Simulation summary

When MgCdInBi (space group Pmmm, #47) (-0.8% strain applied along the [001] axis) is calculated with DFT-LDA, the volume per atom is 24.0 Å³ per atom.

When CaCu4In (space group F-43m, #216) (+1.5% strain applied along the [001] axis) is calculated with HSE (remark: without LO-TO splitting), the highest phonon wavenumber at q = 0 (without LO–TO splitting) is 231 cm⁻¹.

When YPd2AlGa2 (space group P-3m1, #164) is calculated with PET-OMat-S (machine-learned potential), the volume per atom is 18.1 Å³ per atom.

When NbO2 (space group R3m, #160) is calculated with r2SCAN+D3(BJ), the D(E) averaged from about 0.4 eV below to about 0.4 eV above E_F is 0.597 states/eV per atom.

When YAu2Si2 (space group I4/mmm, #139) is calculated with DFT-LDA, the volume per atom is 17.7 Å³ per atom.

When SiC (space group I212121, #24) (under 20 GPa) is calculated with HSEsol (remark: doubtful: the k-points may have missed a band edge, or a crossing of bands), the calculated smallest direct gap is 0.218 eV. Measurements on SiC (cubic, F-43m) at ambient pressure find a smallest direct gap of 6.0 eV (300 K).

We ran DFT-LDA on ordered Mg0.5Zn0.5O (space group R3m, #160) (under biaxial strain of +2% in the (0001) plane, other dimensions fixed) and found that its E_strain is 8.217 meV/atom and its mean in-plane stress (negative in compression) is 6.479 GPa.

When AgZrRuRh (space group F-43m, #216) is calculated with HSE, the D(E) averaged from about 0.2 eV below to about 0.2 eV above E_F is 0.802 states/eV per atom, the avg. Fermi velocity v_F is 4.011 10⁵ m/s, the polycrystalline shear modulus in the Voigt-Reuss-Hill approximation is 53.21 GPa, the aggregate Young's modulus Y (VRH) is 145.3 GPa, the single-crystal elastic constant C11 is 218.3 GPa and the single-crystal elastic constant C12 is 160.4 GPa.

When Sr2BaPbS4 (space group P2/m, #10) is calculated with GGA-PBEsol, the directionally averaged hole effective mass (harmonic mean) is 0.730 m0, the polycrystalline shear modulus in the Voigt-Reuss-Hill approximation is 29.97 GPa, the aggregate Young's modulus Y (VRH) is 75.61 GPa, the Voigt-Reuss-Hill Poisson ratio ν_VRH is 0.261 and the aggregate compressional wave velocity V_P is 4.371 km/s.

When SrPtAgGe2 (space group I-4m2, #119) is calculated with PBEsol+U, the D(E) averaged from about 0.2 eV below to about 0.2 eV above E_F is 0.486 states/eV per atom.

We ran HSE on Hg4Zn3Se2Te5 (space group R3m) (+1.6% biaxial strain in the (11-20) plane) and found that its volume per atom is 31.5 Å³ per atom.

When Mg2CdHgSe4 (space group I-4) is calculated with GGA-PBEsol (remark: doubtful), the static dielectric constant κ is 10.8.

When Mg2AsN3 (space group Cmc21, #36) is calculated with GGA-PBEsol, the Debye temperature from elastic wave velocities is 622.5 K.

We ran DD-r2SCANH on ScAl2Ga2N5 (space group R3m, #160) and found that its calculated smallest direct gap is 4.330 eV.

When CoAu2In2 (space group P3m1, #156) is calculated with r2SCAN+SOC, the total magnetic moment per atom is 0.30 μ_B/atom.

We ran GGA-PBEsol on NiS (space group Fm-3m, #225) and found that its volume per atom is 12.6 Å³ per atom. Experimentally, NiS (R3m) has a volume of 13.96 Å³/atom (diffraction).

We ran SevenNet-0 (machine-learned potential) on TiMoAuAl (space group Pmmm, #47) and found that its lowest Γ-point phonon frequency excluding acoustic modes (imaginary reported as negative) is 73.20 cm⁻¹.

When La2Zn2AsSbO2 (space group P4mm, #99) is calculated with r2SCAN0, the calculated band-gap energy is 1.71 eV.

When Cd4Zn3S6Se (space group R3m) is calculated with SevenNet-l3i5 (machine-learned potential), the volume per atom is 24.0 Å³ per atom.

When VPtGa (space group F-43m, #216) is calculated with DFT-LDA, the volume per atom is 16.1 Å³ per atom.

When Sr3BPO3 (space group P63/mmc, #194) is calculated with PBEsol+D3(BJ), the volume per atom is 18.1 Å³ per atom. Measurements on Sr3BPO3 (P63/mmc) find a volume of 19.02 Å³/atom (diffraction).

We ran GGA-PBEsol on InGaAl3Sb5 (space group Imm2, #44) (remark: without LO-TO splitting) and found that its highest phonon wavenumber at q = 0 (without LO–TO splitting) is 327 cm⁻¹.

We ran SCAN+rVV10 on HfPtSi (space group P63mc, #186) and found that its volume per atom is 16.3 Å³ per atom. In experiments on HfPtSi (Pnma), the volume is 15.91 Å³/atom (diffraction).

We ran r²SCAN on Be2Zn3CdSeS3Te2 (space group P1, #1) and found that its average distance between S and its 4 nearest neighbours is 2.333 Å.

We ran PET-OMat-S (machine-learned potential) on HgZn2CdSSe3 (space group Cm, #8) (+1.5% (001) biaxial strain) and found that its E_strain is 2.552 meV/atom and its mean in-plane stress (negative in compression) is 1.040 GPa.

When MgZnSSe (space group R3m) (-1.6% biaxial strain in the (10-10) plane) is calculated with TASK, the calculated band-gap energy is 3.62 eV.

When Bi2O3 (space group R-3c) is calculated with HSE, the calculated smallest direct gap is 3.846 eV. When Bi2O3 (β, tetragonal, P-421c) is measured, the band gap is 2.58 eV.

We ran DFT-LDA on In2AlGaSe4 (space group P1, #1) and found that its heat of formation is -0.55 eV per atom.

When NiTa (space group P4/nmm, #129) is calculated with SevenNet-l3i5 (machine-learned potential), the B_0 is 246 GPa.

We ran GGA-PBEsol on Mg3CdHg2S6 (space group C2/m, #12) (remark: without LO-TO splitting) and found that its highest phonon wavenumber at q = 0 (without LO–TO splitting) is 402 cm⁻¹.

When Ca3LaFe4C4 (space group I4mm, #107) is calculated with GGA-PBEsol, the D(E) averaged from about 0.4 eV below to about 0.4 eV above E_F is 0.771 states/eV per atom.

When Ni4AlAs3 (space group P-6m2) is calculated with PBEsol+DMFT, the maximum PM-phase persistent d-shell moment is 0.073 μB, the max. instantaneous d moment is 1.012 μB and the mass enhancement m*/m is 1.219.